Simulation summary

## Ti2OsRh (space group Fm-3m)
anisotropic Eliashberg theory in PBEsol results
superconducting critical temperature Tc (anisotropic Migdal–Eliashberg): 4.2 K

## Ra3Ba (space group Pm-3m)
anisotropic Eliashberg theory in PBEsol results
superconducting critical temperature Tc (anisotropic Migdal–Eliashberg): 0.0 K

## calcium subnitride (Ca2N) (space group R-3m)
anisotropic Eliashberg theory in PBEsol results
superconducting critical temperature Tc (anisotropic Migdal–Eliashberg): 0.0 K

## alpha-ThSi2-type LaSi2 (space group I41/amd)
anisotropic Eliashberg theory in PBEsol results
superconducting critical temperature Tc (anisotropic Migdal–Eliashberg): 2.2 K
expt.: superconducting temperature 2.3 K (from the heat capacity)

## Ti2NbH2 (space group I4/mmm)
anisotropic Eliashberg theory in PBEsol results
superconducting critical temperature Tc (anisotropic Migdal–Eliashberg): 10.5 K

## LiRuGa2 (space group P4/mmm)
anisotropic Eliashberg theory in PBEsol results
superconducting critical temperature Tc (anisotropic Migdal–Eliashberg): 0.0 K

## LiSc2Ir (space group Fm-3m)
anisotropic Eliashberg theory in PBEsol results
superconducting critical temperature Tc (anisotropic Migdal–Eliashberg): 0.0 K

## NbRu2Zn (space group Fm-3m)
anisotropic Eliashberg theory in PBEsol results
superconducting critical temperature Tc (anisotropic Migdal–Eliashberg): 1.2 K